DFT results

Task: estimate the r²SCAN result for ScLa (P-6m2).
Answer: volume 30.7 Å³/atom

Task: estimate the AM05 result for trigonal SnSi₇ (tin silicide) (P3m1, trigonal) (uniaxial strain ε = -2.4% along [11̄00]).
Answer: volume 21.3 Å³/atom

Q: What does PBEsol give for orthorhombic HfSnSe₄ (hafnium tin selenide) (Cmmm, orthorhombic)?
A: The volume is 26.3 Å³/atom.

Q: What does PET-MAD-S 1.6 (machine-learned potential) give for monoclinic Sc₂SbS (C2/m, monoclinic)?
A: The volume is 21.2 Å³/atom.

Task: estimate the vdW-DF-cx result for α-SnS (Pnma) (remark: doubtful: it relaxed to a cell whose proportions differ from the given one's by over 8%).
Answer: volume 23.5 Å³/atom
Experiment gives it a volume of 24.54 Å³/atom (diffraction).

Task: estimate the r2SCAN+rVV10 result for orthorhombic Hf₃TiC₄ (hafnium titanium carbide) (Cmmm, orthorhombic).
Answer: volume 11.9 Å³/atom

Task: estimate the SCAN+rVV10 result for Ti2Nb2Ru (R-3m).
Answer: volume 16.2 Å³/atom

Task: estimate the PBEsol result for monoclinic CaAgO₂ (calcium silver oxide) (C2/m, monoclinic).
Answer: volume 13.1 Å³/atom

Task: estimate the HSE06 result for SrCu2In5 (C2/m).
Answer: volume 23.3 Å³/atom

Task: estimate the PET-MAD-S 1.6 (machine-learned potential) result for BeHgPb2As4 (I-42m).
Answer: volume 26.5 Å³/atom

Task: estimate the MEAM (force field) result for Co2Fe (C2/c).
Answer: volume 11.4 Å³/atom

Task: estimate the PBEsol result for CoCu5 (P4/mmm).
Answer: volume 11.2 Å³/atom